lithium azide (LiN$_3$) (C2/m, #12) / MS2 / enthalpy of formation -0.05 eV atom⁻¹; vs lab value: formation enthalpy = 10.8 kJ/mol (298 K)
HoRh (Pm-3m) / rev-vdW-DF2 (remark: 4f moments left out) / net spin moment 0.00 μB per atom
A15 V3Sn (Pm-3n) / HSE06 hybrid DFT / theoretical direct band gap 0.36 eV
α-calcium silicon nitride, single point on the r2SCAN geometry / G0W0@PBE / theoretical band gap 5.10 eV; vs lab value: optical gap = 4.5 eV (at an unstated temperature, by diffuse reflectance)
sylvanite (AuAgTe$_4$) / revPBE / mean atomic volume 31.2 Å^3/atom; vs lab value: volume = 27.81 Å³/atom (diffraction)
eta-Ni$_2$Ti$_4$O / rVV10 / Ti spin magnetic moment m$_s$ 0.12 Bohr magnetons / Ni spin magnetic moment m$_s$ 0.11 Bohr magnetons
Cr$_3$B$_4$ (Immm, #71) / rVV10 / a 2.943 Å / b-axis length 2.930 Å / unit-cell parameter c 13.040 Å; vs lab value: a = 2.949, b = 2.992 Å (powder, X-ray diffraction, on the paper's own axes)
Bi2ZnB2O7 (Pba2) / HSE06+D3 / theoretical band gap 3.71 eV; vs lab value: Bi2ZnB2O7 (phase not stated): band gap = 3.03 eV